DFT results

According to r2SCAN with the gap of VASP's r2SCAN, with independent particles, Pr₆OsO₁₂ (space group R-3) (gap: own, wavelength: 193, period: 100, width: 30, height: 150) has a refractive index n of the film at 193 nm of 2.56 and an extinction coefficient k of the film at 193 nm of 0.84. According to r²SCAN, YZr₃N₄(201) surface (space group Cmmm) has a work function φ of 1.83 eV. At the r²SCAN level, Zr₄Zn₂O(111) surface (space group P4/mmm) shows a surface formation energy of 1.80 J m-2. According to HSE06, Be4Te3Se (space group P-4m2) has a calculated band-gap energy of 2.60 eV. According to r2SCANh, Ca₄Al₆O₁₂Te (space group I-43m) has a calculated band-gap energy of 4.26 eV. According to r2SCAN+rVV10, stannite-type CuZn₂InSe₄(110) surface has a surface formation energy of 0.56 J m-2. At the r2SCAN+rVV10 level, Sn₄Te₃S (space group Pmn2₁) shows a theoretical density of 5.98 g/cc, a formation energy with respect to competing phases of 48 meV per atom and a cohesive energy (E_coh) of 3.32 eV/atom. According to HSE06, MgFe₂PdO₆ (space group R3) has a largest atomic magnetic moment of 3.96 μB and a FM stabilisation energy against the most favourable competing order of -16 meV per magnetic atom. According to vdW-DF-cx, YPSe₄ (space group P-1) has a theoretical density of 4.62 g/cc and a formation energy with respect to competing phases of 32 meV per atom. According to r²SCAN, Y3InS6 (space group R3) has an E_form of -1.95 eV/atom. At the r2SCAN+rVV10 level, β-TlInS₂ (spin-paired calculation) shows a volume of 27.1 Å³ per atom. As measured, TlInS2 (P63/mmc) has a volume of 23.43 Å³/atom (diffraction). At the a photodiode's simulation (drift-diffusion, with HSE06's gap and AMSET on r2SCAN's bands) level, Sc₂TeO₆ (space group P321) (wavelength: 248, thickness: 2000, diameter: 50, bias: 3, gap: HSE06, bands: semilocal) shows a quantum efficiency η at λ = 248 nm of 0.00 % and a product of 3 dB bandwidth and QE of 0.00 GHz. At the r2SCAN+rVV10 level, Ta₃Te₄ (space group P6₃/m) shows a theoretical density of 9.73 g/cc, a formation energy with respect to competing phases of 54 meV per atom, a cohesive energy (E_coh) of 5.35 eV/atom and a Fermi-level density of states of 0.41 per eV per atom. According to r²SCAN, Co₇Al₃ (space group P4/mmm) has a bulk modulus K of 191 GPa. At the r²SCAN level, Ga₂Si₂O₇ (space group C2/m) shows a magnetic moment per atom of 0.00 μB/atom. According to r2SCAN, of the electrons alone, at long wavelengths, Y9Al5S21 (space group R3) has a double refraction of 0.018 and a real part of the refractive index of 2.491.